DFT results

compound	symmetry	system	functional	average volume per atom [A^3/atom]	expt.
Ba3Cu	Cmmm	-	MACE-MPA-0 (machine-learned potential)	53.4	-
BaHfV2O8	P-3m1	-	HSE06 hybrid DFT	16.6	-
C6H8N2O2	P2_1/c	-	r²SCAN+D3(BJ)-ATM	8.5	volume 9.31 Å³/atom (293 K, diffraction)
CsNaTa2O6	Amm2	-	r²SCAN+rVV10	13.1	-
CrMnPt6	P4/mmm	under biaxial strain of -2% in the (110) plane	DFT (PBEsol)	14.2	-
Ta2Pt2S6TeSe	Cm	-	DFT (PBEsol)	19.7	-
ordered In0.5Ga0.5As	P3m1	-	GFN1-xTB (tight binding)	25.3	-
CuHg2GaSe4	Ama2	-	DFT (PBEsol)	25.0	-
Sn2PtSe6	C2/m	under biaxial strain of +1% in the (001) plane	r²SCAN+rVV10	25.0	-
α-UO3	P-3m1	-	LDA+U	12.5	UO3 (Pm-3m): volume 17.82 Å³/atom (diffraction)
Ge4SeTe3	Pm	at 4 GPa	r2SCAN meta-GGA	24.5	-
zircon LuVO4	-	uniaxial [110] strain of -1%	DFT (PBEsol)	12.7	unstrained LuVO4 (I41/amd): volume 12.80 Å³/atom (298 K, diffraction)